At the LDA level, trigonal Re2Mo2S7Se (P3m1) shows a density of states N(E) averaged over approximately EF ± 0.4 eV of 0.432 states/eV per atom.
According to PBEsol, rhombohedral scandium aluminum nitride Sc5Al3N8 (R-3m) (under 4 GPa pressure) (remark: doubtful: the gap is so narrow that the bands may be inverted) has a directionally averaged hole effective mass (harmonic mean) of 0.439 m_e.
According to HSE06, orthorhombic In6PAs3Sb2 (Pmm2) has a calculated lowest direct bandgap of 0.512 eV.
At the PET-OMAD-S (machine-learned potential) level, trigonal SiGe7 (P3m1) (-1.5% [0001] uniaxial strain) shows a lowest ω_opt(Γ) (< 0 if imaginary) of 50.25 cm-1.
At the MACE-MPA-0 (machine-learned potential) level, rhombohedral zirconium niobium oxide Zr3NbO8 (R-3m) shows an average volume per atom of 11 A^3/atom.
According to PET-MAD-S 1.6 (machine-learned potential), tetragonal molybdenum nitride MoN (I4/mmm) (remark: doubtful: it includes the strain energy of another functional's geometry) has an E_f of -0.3 eV/atom. Experiment gives MoN (phase not stated) a formation enthalpy of -70 kJ/mol, or -0.363 eV/atom.
According to PBE, hexagonal vanadium tungsten nitride VW2N3 (P-6m2) (remark: without LO-TO splitting) has a maximum zone-center phonon frequency (no LO-TO splitting) of 549 cm-1.
According to PBE, CdS (R3m) has a calculated lowest direct bandgap of 1.073 eV. Measurements on CdS (hexagonal, P63mc) find a band gap of 2.42 eV.
At the r2SCAN level, half-Heusler TiPtSn (biaxially strained by -1.5% in the (001) plane) shows a calculated lowest direct bandgap of 1.669 eV.
At the LDA level, orthorhombic iron cobalt boride FeCoB (Ima2) (biaxially strained by -0.75% in the (001) plane) shows an average volume per atom of 8 A^3/atom.
According to r2SCAN, monoclinic Cd3STe2 (Cm) (under 0.5 GPa pressure) has a unit-cell edge length a of 19.35 Å, a lattice constant b of 4.467 Å, a unit-cell edge length c of 8.958 Å, a ρ of 5.506 g/cm^3, a mean NN distance of 2.660 Å and a d_min(S–first shell) of 2.546 Å.
According to r2SCAN, rhombohedral sodium lutetium sulfide NaLuS2 (R-3m) ([1-100], [11-20] shear strain component = +3.6%) (remark: without LO-TO splitting) has a maximum zone-center phonon frequency (no LO-TO splitting) of 291 cm-1.
At the MACE-MPA-0 (machine-learned potential) level, orthorhombic Ge2BiSb3Se8 (C222) shows an average volume per atom of 27 A^3/atom.
At the PBEsol level, trigonal Fe2NCl (P3m1) shows a density of states N(E) averaged over approximately EF ± 0.2 eV of 0.694 states/eV per atom, an avg. Fermi velocity vF of 2.252 10⁵ m/s, a spin polarization near the Fermi level of -3.57 % and a maximum local spin moment of 2.742 μ_B.
At the CHGNet 0.3.0 (machine-learned potential) level, 2H-CuAlO2 (P63/mmc) (-1% biaxial strain in the (0001) plane) shows an average volume per atom of 10 A^3/atom. As measured, unstrained CuAlO2 (P63/mmc) has a volume of 9.99 Å³/atom (diffraction).
According to r2SCAN, rhombohedral B6P (R-3m) (remark: doubtful) has a directionally averaged hole effective mass (harmonic mean) of 0.585 m_e.
According to mBJ, monoclinic Zn4SiS6 (Cc) has an average electron effective mass of 0.35 m_e.
According to PBE+D3(BJ), trigonal PtSeTe (P3m1) has a unit-cell edge length a of 3.925 Å, a unit-cell edge length c of 4.894 Å, a ρ of 10.21 g/cm^3 and a mean NN distance of 2.610 Å.
At the PBE+D3 level, rhombohedral KO3Br (R3m) (biaxially strained by -1% in the (0001) plane) shows an average volume per atom of 17 A^3/atom. Experimentally, unstrained KO3Br (R3m) has a volume of 16.95 Å³/atom (diffraction).
At the vdW-DF-C09 level, hexagonal chromium vanadium sulfide CrVS4 (P-6m2) ([11-20], [0001] shear strain component = +6.75%) shows a calculated bandgap of 0.0 eV.
At the PBEsol level, trigonal cadmium zinc sulfide CdZnS2 (P3m1) (+2.4% biaxial (0001) strain at constant perpendicular cell length) shows a calculated lowest direct bandgap of 1.134 eV.
According to PET-MAD-S 1.6 (machine-learned potential), T1-phase NaNbO3 (Cmcm) (-1.5% biaxial strain in the (001) plane) has a total energy per atom referenced to zero strain of 5.021 meV/atom and a mean in-plane stress σ∥ (positive = tensile) of -4.521 GPa.
At the LDA level, NaCl-type CuO (in the NiO lattice) shows a density of states N(E) averaged over approximately EF ± 0.2 eV of 0.639 states/eV per atom and an avg. Fermi velocity vF of 5.123 10⁵ m/s.
According to PBEsol, Nb8CN7 (C2/m) (+1% uniaxial strain along [100]) has a density of states N(E) averaged over approximately EF ± 0.4 eV of 0.273 states/eV per atom, a total energy per atom referenced to zero strain of 1.527 meV/atom and a σ_uniaxial (tensile > 0) of 5.016 GPa.